Simulation summary

Na$_2$RbSbSeS$_3$ (space group Cm, #8) was studied in DFT (PBEsol), where its lowest optical phonon at the zone centre (negative if imaginary) equals 51.21 cm⁻¹, its mean electronic relative permittivity equals 4.375 and its long-wavelength refractive index (mean over directions) equals 2.092.

AlInBP$_3$ (space group Pmn2$_1$, #31) was studied in DFT (PBEsol), where its longitudinal speed of sound in a polycrystal equals 6.616 km/s, its transverse speed of sound in a polycrystal equals 3.778 km/s and its elastic Debye temperature equals 473.3 K.

Al$_6$AgCuTi$_4$ (space group C2/m, #12) was studied in r2SCAN meta-GGA, where its volume equals 15.6 Å³ per atom.

Within HSE06 hybrid DFT, Ga$_2$CuLiSe$_2$S$_2$ (space group C2, #5) is found to have an energy of formation of -0.88 eV per atom.

Al$_4$Pt$_3$Co (space group R3, #146) (pressurized to 4.5 GPa) was studied in r2SCAN meta-GGA, where its change in volume equals -2.170 %.

Within r2SCAN meta-GGA, InCu$_2$LaO$_4$ (space group P$\bar{3}$m1, #164) (+3% biaxial strain parallel to (0001), zero out-of-plane strain) is found to have a lowest optical phonon at the zone centre (negative if imaginary) of 35.86 cm⁻¹.

Within DFT (PBEsol), Ca2MoO5 (space group C2) (at 6 GPa) is found to have a lowest optical phonon at the zone centre (negative if imaginary) of 155.0 cm⁻¹.

Within DFT (PBEsol), PbSnSSe (space group P2/m) is found to have a bulk modulus of 57 GPa.

ZnCuAuHf (space group F$\bar{4}$3m, #216) was studied in r2SCAN meta-GGA, where its volume equals 16.0 Å³ per atom.

Rh$_6$VW (space group P$\bar{6}$m2, #187) was studied in DFT (PBEsol), where its energy of formation equals -0.36 eV per atom.

Cu$_4$BaAs$_2$ (space group Cmmm, #65) (ε$_{biax}$ = +2.4% in the (100) plane) was studied in r2SCAN meta-GGA, where its longest distance from Ba to its first shell of neighbours equals 3.852 Å and its strain normal to the (100) plane equals -1.449 %.

Within HSE06 hybrid DFT, MgPtAgIn (space group F-43m) (on the lattice of MgPtCuIn) is found to have a density of states within about 0.2 eV of the Fermi level of 0.236 states/eV per atom and a mean Fermi velocity of 14.02 10⁵ m/s.

Within PET-OMat-S (machine-learned potential), SrZrRhAl (space group F-43m) is found to have a volume of 20.0 Å³ per atom.

Within DFT (PBEsol), Pd$_3$Ca$_2$ (space group Immm, #71) is found to have a density of states within about 0.2 eV of the Fermi level of 0.350 states/eV per atom, a shear modulus (Hill average) of 29.61 GPa, a Young's modulus (Hill average) of 79.27 GPa, a Drude plasma energy (mean over directions) of 3.595 eV, a resistivity times mean free path, ρλ (mean over directions) of 23.55 10⁻¹⁶ Ω m² and a Poisson's ratio (Hill average) of 0.339.

Within LAK, Co$_3$Ta (space group Fmmm, #69) is found to have a net moment of 0.84 μB per atom.

TaW2B6 (space group R-3m) was studied in r2SCAN+rVV10 (remark: doubtful: the cell and its end members may not have kept one structure), where its energy of mixing from TaB2 and WB2 in the P6/mmm structure equals -17.30 meV/atom.

magnesium gallium selenide (space group P$\bar{4}$2m, #111) was studied in DFT-LDA, where its energy of formation equals -0.73 eV per atom.

Within DFT-LDA, Ga$_2$Si$_2$O$_7$ (space group C2/m, #12) (remark: doubtful) is found to have a hole mass (harmonic mean over directions) of 1.544 m_e.

NiO (space group R-3m) was studied in r2SCAN meta-GGA, where its energy of formation equals -1.20 eV per atom. Measurements on it find a formation enthalpy of -239.7 kJ/mol, or -1.242 eV/atom (powder, 298 K, experimental value from Kubaschewski's thermochemical tables).

ZnAuSrSi$_2$ (space group F222, #22) was studied in PET-OMat-S (machine-learned potential), where its volume equals 19.7 Å³ per atom.

Within HSE12s, Ti2VBi (space group P4/mmm) is found to have a density of states within about 0.2 eV of the Fermi level of 0.768 states/eV per atom and a mean Fermi velocity of 3.459 10⁵ m/s.

Within PET-OMAD-S (machine-learned potential), BaMoO4 (space group I41/amd) (remark: without LO-TO splitting) is found to have a top optical phonon of 898 cm⁻¹. Experimentally, BaMoO4 (I41/a) has a highest zone-centre phonon of 892 cm⁻¹ (spontaneous Raman).

Within MACE-MPA-0 (machine-learned potential), CuNi$_2$PdSc$_4$ (space group R$\bar{3}$m, #166) (ε$_{biax}$ = +0.5% in the (10$\bar{1}$0) plane) (remark: without LO-TO splitting) is found to have a top optical phonon of 206 cm⁻¹.

Within GFN1-xTB (tight binding), ordered Ge$_{0.6}$Si$_{0.4}$ (space group R$\bar{3}$m, #166) (ε$_{biax}$ = +3% in the (0001) plane) is found to have an energy relative to the unstrained cell of 18.50 meV/atom and a mean in-plane stress, positive in tension of 3.952 GPa.